formula	symmetry	case	observed	functional	remark	result
tetragonal S2ScSi2V	P4mm, #99	titanium substitutional on vanadium, 1 in 4	-	PW91	doubtful: it includes the strain energy of another functional's geometry	substitutional energy -1.43 eV
tetragonal Pb2SSe	P4/nmm, #129	antimony substitutional on sulfur, 1 in 8	-	r2SCAN	-	unit-cell edge length a 4.306 Å; lattice parameter c 12.23 Å; avg. dopant–NN distance (6 neighbors) 3.103 Å; volume change per atom 0.909 %
2H-SiC	P63mc	P substituting for Si, 4.17% P	-	PBE	doubtful	net μ_spin per cell 0.406 Bohr magnetons; maximum local spin moment 0.005 Bohr magnetons
orthorhombic F4MnZn	Cmmm, #65	neutral missing manganese atom, 24-atom cell	-	PBE	-	calculated largest gap near EF 1.068 eV; calculated energy gap between occupied and unoccupied states 0.486 eV
Hg3S2Se	Cm	(010) surface, 6.3 Å film	-	PBEsol	-	surface energy γ 0.25 J m-2
rhombohedral Ge5Si4Sn	R3m, #160	neutral missing germanium atom (site 4 of 5), 30-atom cell	-	r2SCAN	-	D(E) averaged from about 0.4 eV below to about 0.4 eV above EF 0.183 states/eV per atom
NSc	-	film with its surfaces parallel to the (001) planes, about 9 Å thick	-	HSEsol	-	calculated smallest valence-to-conduction band gap at the same k-point 1.006 eV
trigonal La3O6Y	P3m1, #156	neutral missing oxygen atom (site 4 of 6), 30-atom cell	-	PBE	-	calculated largest gap near EF 2.849 eV; calculated energy gap between occupied and unoccupied states 0.558 eV
PtSe2	-	bismuth substitutional on platinum in a sheet, 8.33% Bi	-	PBE	-	electron work function 4.95 eV
InAl3N4	P3m1	neutral Al vacancy (site 1 of 3), 32-atom cell, from the pure elements	-	PBEsol	-	E_f 8.58 eV
monoclinic CuF4Na2	P21/c, #14	-	-	PBEsol	doubtful: two programs disagree under PBEsol	calculated band gap Eg 0.98 eV
C4Ge3Sn	-	two-dimensional crystal	-	SCAN	doubtful: it includes the strain energy of another functional's geometry	formation energy from the elements 1.07 eV atom⁻¹
orthorhombic Al2Mg	Cmmm, #65	(0 1 0) slab, 18.9 Å film	-	r2SCAN	-	D(E) averaged from about 0.2 eV below to about 0.2 eV above EF 0.393 states/eV per atom
rock-salt PbSe	Fm-3m, #225	-	volume 28.45 Å³/atom (120 K, diffraction)	LDA	-	cell volume per atom 27.4 Å3/atom
CaF2	Pnma	(010) surface, 3.6 Å film	CaF2 (Fm-3m): surface energy 0.45 J/m² (298 K)	PBE	-	surface energy γ 0.22 J m-2
α-MoSi2	I4/mmm, #139	-	volume 13.42 Å³/atom (diffraction)	PBEsol	-	cell volume per atom 13.3 Å3/atom